Simulation summary

[LAK] GaAuCoTi in I-4m2, tetragonal, at 4 GPa: magnetic moment = 0.28 μB/atom
[r²SCAN] ZnAgCuSiSTe3 in P1, triclinic, -0.8% biaxial strain in the (001) plane (remark: without LO-TO splitting): highest zone-center phonon = 428 cm-1
[HISS] LiY4Zn2Al in R-3m: volume = 23.8 Å³/atom
[GGA-PBEsol] ZrTl2Cl4I2 in C2/m, monoclinic: hole mass (harmonic mean over directions) = 0.640 m_e, shear modulus (Hill average) = 4.85 GPa, Young's modulus (Hill average) = 12.92 GPa, highest zone-centre vibration of the computed cell = 307.0 cm⁻¹, Poisson's ratio (Hill average) = 0.331, longitudinal speed of sound in a polycrystal = 1.917 km/s
[r²SCAN] SnC in R3m: density = 6.753 g/cm³, mean distance to the nearest neighbour = 2.185 Å, lattice constant a = 3.568 Å, lattice constant c = 61.23 Å, mean distance from the Sn site to its 4 nearest neighbours = 2.186 Å
[GGA-PBEsol] BiTlLi2I4Br2 in P1, triclinic: lowest optical phonon at the zone centre (negative if imaginary) = 29.73 cm⁻¹, mean electronic relative permittivity = 5.048, long-wavelength refractive index (mean over directions) = 2.247
[vdW-DF2] Pt2PdCu3 in P4/mmm: density of states within about 0.2 eV of the Fermi level = 0.795 states/eV per atom
[HSE] InSr2Si in Amm2, orthorhombic: transverse speed of sound in a polycrystal = 2.614 km/s, elastic Debye temperature = 270.0 K
[GGA-PBEsol] Ru3Ti in P63/mmc, hexagonal (remark: without LO-TO splitting): highest zone-center phonon = 252 cm-1
[CHGNet 0.3.0 (machine-learned potential)] Al4CO4 in Cmc21, orthorhombic (remark: without LO-TO splitting): highest zone-center phonon = 786 cm-1
[HSE] Al7Pt in Fm-3m, cubic: calculated band gap = 0.00 eV
[WC] WC-type MoN: volume = 10.0 Å³/atom [experiment: MoN (P63mc): volume = 10.01 Å³/atom (diffraction)]
[GGA-PBEsol] PdPt6Mg in Fm-3m, cubic (remark: doubtful): density of states within about 0.2 eV of the Fermi level = 1.000 states/eV per atom
[r²SCAN] YRh4P3 in P4/mmm: formation energy = -1.06 eV/atom
[r2SCAN+rVV10] B3As2Sb in Imm2, orthorhombic, +2.4% biaxial strain in the (010) plane, other dimensions held: calculated band gap = 1.05 eV
[r²SCAN] Hg2SeTe in I-42d, tetragonal: formation energy = -0.22 eV/atom